First-principles data

Formula, Space group, Case, Method, Remark, Result, experimental value
orthorhombic calcium tin oxide (CaSnO3), "Imma, no. 74", -, PBEsol, -, softest optical mode frequency at q = 0 (negative if unstable) -38.59 cm⁻¹, -
trigonal SrNiSeO6, "P312, no. 149", -, LDA, without LO-TO splitting, highest Γ-point phonon frequency 719 cm⁻¹, -
K2SnHfTe2Se2, P2/m, -, SevenNet-l3i5 (machine-learned potential), -, transverse elastic wave velocity in the polycrystal 1.656 km s⁻¹; Debye characteristic temperature from elastic data 172.8 K, -
monoclinic gold aluminum selenide (AuAlSe2), "C2/c, no. 15", -, WC, doubtful: it includes the strain energy of another functional's geometry, E_f -0.48 eV per atom, -
rhombohedral cadmium scandium sulfide (CdScS2), "R-3m, no. 166", -, r2SCAN, without LO-TO splitting, highest Γ-point phonon frequency 310 cm⁻¹, -
NaAlSnTe2Se2, C2, -, r2SCAN, -, mass per unit volume 4.133 g/cm3; mean nearest-neighbour distance 2.554 angstrom; lattice parameter a 9.566 angstrom; lattice parameter b 10.23 angstrom; unit-cell edge length c 6.489 angstrom; conventional unit cell angle β 132.6 °, -
hexagonal LaCd5 intermetallic, "P6/mmm, no. 191", -, vdW-DF3-opt1, -, E_f -0.24 eV per atom, -
hexagonal CuInBi intermetallic, "P63mc, no. 186", -, r2SCAN, -, lattice parameter a 4.432 angstrom; unit-cell edge length c 8.405 angstrom; mass per unit volume 8.996 g/cm3; mean nearest-neighbour distance 2.749 angstrom, -
trigonal CaAu2AgZn2 intermetallic, "P-3m1, no. 164", -, MACE-MPA-0 (machine-learned potential), -, elastic stiffness coefficient c44 21.74 GPa; Hill-averaged Poisson ratio 0.322; polycrystalline longitudinal sound velocity 3.057 km s⁻¹; transverse elastic wave velocity in the polycrystal 1.568 km s⁻¹; Debye characteristic temperature from elastic data 193.2 K, -
trigonal strontium niobium oxide (SrNb2O6), "P-31m, no. 162", -, HSE06, -, calculated band gap E_g 5.30 eV, "SrNb2O6 (P21/c): band gap 4.18 eV (powder, UV-vis diffuse reflectance absorption edge)"
trigonal TaNbSiC3, "P3m1, no. 156", keeping the TaCrSiC3 lattice, r2SCAN, without LO-TO splitting, highest Γ-point phonon frequency 822 cm⁻¹, -
BeZnTeS, Pm, -, r2SCAN, -, cell volume per atom 21.0 Å3/atom, -
monoclinic Mo4Se7S, "Cm, no. 8", keeping the Zr4Se7S lattice, rVV10, -, calculated band gap E_g 0.00 eV, -
rhombohedral CaY2GeO6, "R-3, no. 148", -, r2SCAN, -, calculated band gap E_g 5.09 eV, -
tetragonal titanium hafnium antimonide (Ti2HfSb), "P4/mmm, no. 123", -, optB88-vdW, -, calculated band gap E_g 0.00 eV, -
tetragonal neodymium scandium silicide (NdScSi), "I4/mmm, no. 139", -, PBEsol, -, cell volume per atom 23.3 Å3/atom, -
monoclinic sodium lanthanum rubidium telluride (NaLa2RbTe4), "P2/m, no. 10", -, MACE-MPA-0 (machine-learned potential), -, E_f -1.46 eV per atom, -
tetragonal scandium gold antimonide (ScAu2Sb), "I4/mmm, no. 139", -, PBEsol, -, E_f -0.55 eV per atom, -
tetragonal titanium zirconium vanadium germanide (Ti4Zr3VGe4), "I-42m, no. 121", -, HSE12s+SOC, -, cell volume per atom 17.5 Å3/atom, -
orthorhombic cesium calcium telluride (Cs2CaTe2), "Ibam, no. 72", -, LDA, -, cell volume per atom 45.8 Å3/atom, -
orthorhombic Cs3TaO2S2, "Imm2, no. 44", -, PBEsol, -, static relative permittivity 6.7, -
trigonal Zn4SeTe3, "P3m1, no. 156", -, PET-OMat-S (machine-learned potential), -, cell volume per atom 28.1 Å3/atom, -
tetragonal LaRu2GeP, "I4mm, no. 107", -, PBEsol, -, room-temperature resistivity 24.5 μΩ·cm, -
triclinic YPSe4, "P-1, no. 2", P = 0.5 GPa, DD-PBE0, -, calculated smallest valence-to-conduction band gap at the same k-point 2.177 eV, -
ilmenite-type ZnSiO3, "R-3, no. 148", -, DD-r2SCANH, -, calculated band gap E_g 7.29 eV, -
monoclinic CsKC8N6, "Cm, no. 8", -, PET-MAD-S 1.6 (machine-learned potential), -, Hill-averaged shear modulus G_H 4.03 GPa; Hill Young's modulus E_H 10.82 GPa; highest Γ-point phonon frequency of the simulation cell 2138 cm⁻¹; Hill-averaged Poisson ratio 0.340; polycrystalline longitudinal sound velocity 3.038 km s⁻¹; transverse elastic wave velocity in the polycrystal 1.495 km s⁻¹, -
monoclinic PbZn4S3Se2, "C2/m, no. 12", -, r2SCAN, -, E_f -0.61 eV per atom, -
orthorhombic indium gallium aluminum arsenide (InGa2AlAs4), "Pmm2, no. 25", (001) plane strained biaxially by +1.6%, r2SCAN, -, "E_strain 4.071 meV/atom; average in-plane normal stress (+ tensile, − compressive) 1.657 GPa", -
trigonal In3PBi2, "P3m1, no. 156", -, HSE06, -, calculated band gap E_g 0.00 eV, -
rhombohedral Cd3Zn2S4Se, "R3m, no. 160", -, HSE06, -, lattice parameter a 4.053 angstrom; unit-cell edge length c 50.30 angstrom; mass per unit volume 4.702 g/cm3; mean nearest-neighbour distance 2.450 angstrom; shortest Zn–X distance (X in the first shell) 2.340 angstrom; longest center-to-vertex distance in the Zn coordination polyhedron 2.440 angstrom, -
monoclinic Ga2SeS2, "Cm, no. 8", -, PBEsol, -, calculated band gap E_g 0.76 eV, -
rhombohedral magnesium zinc selenide (MgZnSe2), "R3m, no. 160", -, PET-OMat-S (machine-learned potential), without LO-TO splitting, highest Γ-point phonon frequency 282 cm⁻¹, -